Simulation summary

Q: What does r²SCAN give for PbGeC2 (P3m1, no. 156)?
A: The volume per atom is 15.0 Å³ per atom.

Q: What does MACE-MPA-0 (machine-learned potential) give for L12 TaCo3?
A: The volume per atom is 12.2 Å³ per atom.
In experiments on it, the volume is 12.36 Å³/atom (diffraction).

Q: What does PET-OMAD-S (machine-learned potential) give for A-La2O3 (remark: doubtful: it relaxed to a cell whose proportions differ from the given one's by over 8%)?
A: The volume per atom is 15.8 Å³ per atom.
In the lab, La2O3 (Ia-3) shows a volume of 18.62 Å³/atom (diffraction).

Q: What does MACE-MPA-0 (machine-learned potential) give for SnGe3O8 (C2/m)?
A: The volume per atom is 10.4 Å³ per atom.

Task: estimate the GGA-PBE result for Li7Ag2N3 (R-3m).
Answer: volume per atom 11.8 Å³ per atom

Q: What does MACE-MPA-0 (machine-learned potential) give for FeNi2 (Pmmm, no. 47)?
A: The volume per atom is 11.3 Å³ per atom.

Task: estimate the MACE-MPA-0+D3(BJ) (machine-learned potential) result for cubic perovskite YAlO3 (Pm-3m, no. 221).
Answer: volume per atom 10.0 Å³ per atom
When YAlO3 (P63/mmc) is measured, the volume is 12.34 Å³/atom (diffraction).

Q: What does rigid-ion Morse (force field) give for ordered Sn0.5Si0.25Ge0.25O2 (Imm2, no. 44)?
A: The volume per atom is 10.4 Å³ per atom.

Q: What does MACE-MPA-0+D3(BJ) (machine-learned potential) give for ordered LiTa0.5Nb0.5O3 (R3, no. 146)?
A: The volume per atom is 11.2 Å³ per atom.

Task: estimate the Tersoff (force field) result for BC8 Ge.
Answer: volume per atom 21.0 Å³ per atom
In the lab, Ge (Fd-3m) shows a volume of 22.63 Å³/atom (diffraction).

Q: What does GGA-PBEsol give for Au3Ag2 (Immm, no. 71)?
A: The volume per atom is 16.8 Å³ per atom.

Q: What does DFT-LDA give for GaCl3 (C2/m, no. 12)?
A: The volume per atom is 21.5 Å³ per atom.